DFT results

Within r²SCAN, tetragonal HfN3NbZr (I4mm, #107) (-2% biaxial strain in the (110) plane) is found to have an average volume per atom of 11 Å³/atom.
Within MACE-MPA-0 (machine-learned potential), hexagonal CoGe2Mn2Ni (P-6m2, #187) is found to have an average volume per atom of 13 Å³/atom.
Within r2SCAN+D3(BJ)-ATM, hexagonal DyTlZn (P6_3/mmc, #194) is found to have an average volume per atom of 23 Å³/atom.
antiperovskite OSnSr3 was studied in r²SCAN, where its average volume per atom equals 27 Å³/atom.
Within EAM (force field), trigonal Co2Ni2PdPt (P3m1, #156) (+0.8% uniaxial strain along [0001]) is found to have an average volume per atom of 12 Å³/atom.
Within PET-OMat-S (machine-learned potential), monoclinic Ge11Si (Cm, #8) is found to have an average volume per atom of 24 Å³/atom.
Experiment gives IrSn2 (Fm-3m) at ambient pressure a volume of 21.22 Å³/atom (diffraction). cubic IrSn2 (Fm-3m, #225) (at 1 GPa) was studied in optB88-vdW, where its average volume per atom equals 22 Å³/atom.
Within GGA-PBE, tetragonal AlAsCo2La2 (P4mm, #99) is found to have an average volume per atom of 21 Å³/atom.
Within GGA-PBEsol, Pb2ZrTiO6 (Amm2) is found to have an average volume per atom of 13 Å³/atom.
Within GFN1-xTB (tight binding), trigonal C3Ge2Si4Sn (P3m1, #156) (at 10 GPa) is found to have an average volume per atom of 15 Å³/atom.
monoclinic AlGaO3 (Cm, #8) (+3% biaxial strain in the (100) plane) was studied in GGA-PBEsol, where its average volume per atom equals 10 Å³/atom.
Pb2TiSnO6 (Fm-3m) (+2% uniaxial strain along [110]) was studied in MACE-MPA-0 (machine-learned potential), where its average volume per atom equals 13 Å³/atom.
As measured, STi2 (Pnnm) has a volume of 14.72 Å³/atom (diffraction). trigonal STi2 (P-3m1, #164) was studied in SevenNet-0 (machine-learned potential), where its average volume per atom equals 16 Å³/atom.
monoclinic ordered CdS0.8Se0.2 (Cm, #8) (+3% biaxial strain in the (010) plane) was studied in r²SCAN, where its average volume per atom equals 27 Å³/atom.
monoclinic GeO6Si2 (C2, #5) (-1% uniaxial strain along [010]) was studied in SevenNet-0 (machine-learned potential), where its average volume per atom equals 14 Å³/atom.
Within SevenNet-0 (machine-learned potential), Si3Ge3N8 (R3) is found to have an average volume per atom of 11 Å³/atom.